Computed values

1. copper aluminate in Imma: r²SCAN+U shear modulus 105 GPa, Young's modulus 271 GPa
2. SnZr2O5 in P-1: r²SCAN volume 13 Å³/atom
3. Hf2Te in P6_3/mmc: r²SCAN volume 24 Å³/atom
4. Pb18PdZr5Ti12O54 in Pm: r²SCAN calculated band gap 1.6 eV
5. Ta4Zr5C5N4 in R-3m: r²SCAN bulk modulus 286 GPa
6. (105) Sc5AsS4 surface in Immm: r²SCAN+rVV10 work function 3.0 eV
7. In2BeS4 in I-4, Cd at the In position (CdIn): the study of a defect (r²SCAN+rVV10, against HSE06's band edges, with one trapped carrier's self-interaction removed) defect's formation energy in mid-gap, under the growth that favours it 0.74 eV
8. MgSi2O5 in Pnna: r²SCAN formation energy -3.0 eV/atom
9. SrCa2OHF5 in R-3m: HSE06 calculated least direct gap 6.44 eV
10. ordered Mg0.5Zn0.5Te in Pna2_1: r²SCAN net magnetic moment 0.0 μB/atom
11. AlSc4Y7N12 in Cm: HSEsol volume 13 Å³/atom
12. Zn3V2O8 in P21/c: r²SCAN bulk modulus 67 GPa; vs measured: Zn3V2O8 (orthorhombic ambient phase, Cmce): bulk modulus 120 GPa (300 K, high-pressure synchrotron powder XRD)
13. Al2GaTa in I-4m2: r²SCAN formation energy -0.3 eV/atom
14. PrCaSrSbO6 in P-1: r²SCAN formation energy -2.8 eV/atom
15. SnBa2P2Te in Pnma: HSE06 calculated least direct gap 0.76 eV, calculated band gap with spin-orbit coupling 0.76 eV
16. AgAl5Te8 in P-42m: a search for surface states (r²SCAN+rVV10) calculated reach of empty surface states into the gap 0.02 eV, calculated reach of filled surface states into the gap 0.05 eV, calculated part of the gap that surface states fill 0.07 eV
17. silicon diarsenide in Pnma, interstitial H (H_{i}): r²SCAN+rVV10, against HSE06's band edges defect's donor level, below the conduction-band bottom 0.74 eV, defect's acceptor level, above the valence-band top 1.03 eV, defect's deepest level, from the nearer band edge 0.74 eV, formation energy of interstitial H⁺ at the valence-band top 0.65 eV
18. La3B3N in P-1: r²SCAN (remark: the magnetic order is undecided) largest atomic moment 0.12 μB, magnetisation 0.08 T, size of the spin polarisation at Fermi level 0.00 %
19. (221) tantalum monoxide surface in Pm-3m: r²SCAN work function 3.8 eV
20. rock-salt BaO in Fm-3m: r²SCAN+rVV10 volume 21 Å³/atom
21. (0001) YRbO2 surface in P6_3/mmc: r²SCAN+rVV10 semilocal ionisation energy 1.70 eV, semilocal electron affinity -2.66 eV
22. Sr3Cl2F4 in I4/mmm: r²SCAN+rVV10 formation energy -3.9 eV/atom
23. FeBi3Sr2O12 in C2/m: r²SCAN bulk modulus 88 GPa
24. MgAl2TeSeS2 in R3m: HSE06 calculated least direct gap 2.51 eV